{"compound": "Zr4MnPd3", "space_group": "P4/mmm, #123", "method": "PET-OMat-S (machine-learned potential)", "bulk modulus [GPa]": 134}
{"compound": "Ta3MoC4", "space_group": "I4/mmm, #139", "method": "PET-OMAD-S (machine-learned potential)", "bulk modulus [GPa]": 312}
{"compound": "Ti7Sn", "space_group": "I4/mmm, #139", "system": "in the V7Sn lattice", "method": "DFT-r2SCAN", "bulk modulus [GPa]": 177}
{"compound": "Sr2NI", "space_group": "R-3m, #166", "method": "DFT-PBEsol", "bulk modulus [GPa]": 47}
{"compound": "Mg6MnO8", "space_group": "Fm-3m", "method": "PET-OMat-S (machine-learned potential)", "bulk modulus [GPa]": 135}
{"compound": "YSbS", "space_group": "P4/nmm, #129", "method": "PET-OMAD-S (machine-learned potential)", "bulk modulus [GPa]": 77}
{"compound": "ZrTi2Si3", "space_group": "I4/mmm", "method": "SevenNet-l3i5 (machine-learned potential)", "bulk modulus [GPa]": 117}
{"compound": "AgSbSe", "space_group": "Pnma", "method": "PET-OMat-S (machine-learned potential)", "bulk modulus [GPa]": 36}
{"compound": "Ta2NbW5", "space_group": "Amm2, #38", "method": "DFT-PBEsol", "bulk modulus [GPa]": 277}
{"compound": "MgAl2Te4", "space_group": "Ama2, #40", "system": "in the MgGa2Te4 lattice", "method": "MACE-MPA-0 (machine-learned potential)", "bulk modulus [GPa]": 30}
{"compound": "YPd5Al4", "space_group": "P4/mmm", "system": "on the lattice of ScPd5Al4", "method": "DFT-r2SCAN", "bulk modulus [GPa]": 174}
{"compound": "ZrSi2", "space_group": "Cmcm, #63", "method": "DFT-PBEsol", "bulk modulus [GPa]": 136}
{"compound": "CsNbO3", "space_group": "P4mm, #99", "method": "DFT-PBEsol", "bulk modulus [GPa]": 69}
{"compound": "Sc4Ag2ZnAl", "space_group": "R-3m", "method": "DFT-PBEsol", "bulk modulus [GPa]": 87}
{"compound": "Pb2GeBeTe4", "space_group": "Cmmm, #65", "method": "PET-OMat-S (machine-learned potential)", "bulk modulus [GPa]": 32}
{"compound": "YPdAu4", "space_group": "Cmcm, #63", "method": "DFT-PBEsol", "bulk modulus [GPa]": 147}
{"compound": "VAg5", "space_group": "P2/m, #10", "method": "SevenNet-0 (machine-learned potential)", "bulk modulus [GPa]": 98}
{"compound": "NbPd", "space_group": "P4/nmm, #129", "method": "PET-MAD-S 1.6 (machine-learned potential)", "bulk modulus [GPa]": 178}
{"compound": "RbInS2", "space_group": "R-3m", "method": "PET-OMat-S (machine-learned potential)", "bulk modulus [GPa]": 42}
{"compound": "BiInF6", "space_group": "R-3, #148", "method": "DFT-PBEsol", "remark": "doubtful: it relaxed to a cell whose proportions differ from the given one's by over 8%", "bulk modulus [GPa]": 10}
{"compound": "K2CdSnBr6", "space_group": "R3, #146", "method": "DFT-PBEsol", "bulk modulus [GPa]": 24}
{"compound": "TiNb11", "space_group": "Cmmm, #65", "method": "DFT-PBEsol", "bulk modulus [GPa]": 175}
{"compound": "La2Au6Si", "space_group": "P-3m1, #164", "method": "DFT-r2SCAN", "bulk modulus [GPa]": 100}
{"compound": "TaPd2Al", "space_group": "P63/mmc, #194", "method": "PET-OMAD-S (machine-learned potential)", "bulk modulus [GPa]": 188}
{"compound": "rock-salt SrO", "space_group": "Fm-3m, #225", "lab value": "bulk modulus = 91.2 GPa", "method": "DFT-r2SCAN", "bulk modulus [GPa]": 94}
{"compound": "Sr4Li3Sn", "space_group": "Pmm2", "method": "PET-OMat-S (machine-learned potential)", "bulk modulus [GPa]": 16}
{"compound": "Na2BrI", "space_group": "P4/mmm, #123", "method": "DFT (LDA)", "bulk modulus [GPa]": 23}
{"compound": "BaBi2O6", "space_group": "P-31m, #162", "method": "DFT-PBEsol", "bulk modulus [GPa]": 75}
{"compound": "ScIrCoGe", "space_group": "F-43m, #216", "method": "DFT-r2SCAN", "bulk modulus [GPa]": 174}
{"compound": "MnP-type PdGe", "method": "optB88-vdW", "bulk modulus [GPa]": 110}
{"compound": "TlBiSTe", "space_group": "R3m, #160", "system": "in the KBiSTe lattice", "method": "DFT-PBEsol", "bulk modulus [GPa]": 26}
{"compound": "Ni2NbGe2", "space_group": "I4/mmm, #139", "method": "PET-OMat-S (machine-learned potential)", "bulk modulus [GPa]": 170}